DFT results

| crystal | space group | system | experiment | functional | remark | result |
|---|---|---|---|---|---|---|
| SmMgPd | P-62m | - | - | r²SCAN | 4f moments left out | total magnetic moment per atom 0.0 μB/atom |
| ZnBaO2 | #152 | - | - | G₀W₀@r²SCAN, before the exciton | - | computed Eg (G0W0, no excitonic correction) 4.39 eV |
| Lu7InTa8O32 | C2 | - | - | r²SCANh | - | average volume per atom 12 Å³ per atom |
| AlScY | #194 | - | - | r²SCAN | - | average volume per atom 24 Å³ per atom |
| (001) NiSmSi3 surface | #65 | spin polarization neglected | - | r²SCAN | - | surface energy per unit area 1.7 J m⁻² |
| Ag2PS3 | #14 | - | - | r²SCAN+rVV10 | - | density 4.60 g/cc; formation energy ΔEcp relative to the most competing phases 6 meV/atom; cohesive energy of the solid 3.44 eV/atom |
| ZnCu2SiSe2S2 | #5 | vanadium at the copper position | - | the study of a defect (r²SCAN, against HSE06's band edges) | - | defect formation energy E_f (EF at midgap, most favorable chemical potentials) 2.22 eV |
| (105) TaLi2O3 surface | #71 | - | - | r²SCAN | - | WF 1.7 eV |
| Ga2BaAs2 | #14 | - | Ga2BaAs2 (phase not stated): density = 5.53 g/cm³ (200 K, calculated from X-ray cell) | r²SCAN+rVV10 | - | density 5.56 g/cc; formation energy ΔEcp relative to the most competing phases -31 meV/atom; cohesive energy of the solid 3.69 eV/atom |
| Pd2In2Ga | P-3m1 | - | - | r²SCAN | - | average volume per atom 19 Å³ per atom |
| Ti6ON2 | #58 | - | - | r²SCAN | - | density 5.00 g/cc; cohesive energy of the solid 6.13 eV/atom; electronic DOS g(EF) 0.347 per eV per atom |
| orthorhombic Bi2SiO5 | #36 | neutral oxygen vacancy (VO) | - | r²SCAN | - | change in net magnetic moment per vacancy 0.00 Bohr magnetons |
| (01-1) SrFe2P4O14 surface | #2 | - | - | r²SCAN+U+rVV10 | - | surface energy per unit area 1.0 J m⁻² |
| AgBaSeF | #129 | - | - | r²SCAN | - | total magnetic moment per atom 0.0 μB/atom |
| delta-YH2 | #225 | - | volume = 11.71 Å³/atom (diffraction) | r²SCAN+rVV10 | - | average volume per atom 12 Å³ per atom |
| Zn5Te4Se | P3m1 | neutral Se vacancy, Se-rich | - | r²SCAN+rVV10 | - | formation enthalpy 3.7 eV |
| Ru4MnSr10O20 | #139 | - | - | r²SCAN | the magnetic order is undecided | total magnetic moment per atom 0.0 μB/atom |
| CoSb2-type IrN2 | - | nitrogen self-interstitial (N_{i}) | - | r²SCAN | - | interstitial nitrogen binding energy -5.31 eV; V(host + one N atom) − V(host) 12.1 Å3; N-induced change in net cell magnetic moment (one atom added) 1 Bohr magnetons |
| ThCr2Si2-type Co2ScSi2 | - | - | - | r²SCAN | - | formation energy per atom -0.7 eV/atom |
| Mn2RhGe3 | Cmmm | - | - | r²SCAN | - | total magnetic moment per atom 0.0 μB/atom |
| (111) MnN surface | #216 | - | - | r²SCAN | on the Mn side of (111), nearest to Mn | energy of dissociatively adsorbed CH4 with adjacent fragments, using the r²SCAN functional 0.05 eV |
| Ca5Ga2As6 | Pbam | - | - | HSE06 | - | computed min. direct gap 0.71 eV; computed energy gap including spin-orbit interaction 0.69 eV |
| (11-20) ilmenite SnCdO3 surface | - | - | - | HSE06, as a correction to r²SCAN+rVV10 | - | HSE06-calculated ionization energy (IE) 8.12 eV; electron affinity χ calculated with HSE06 5.29 eV |
| delafossite CuSmO2 | - | - | - | r²SCAN | - | G 31 GPa; Young's modulus 87 GPa |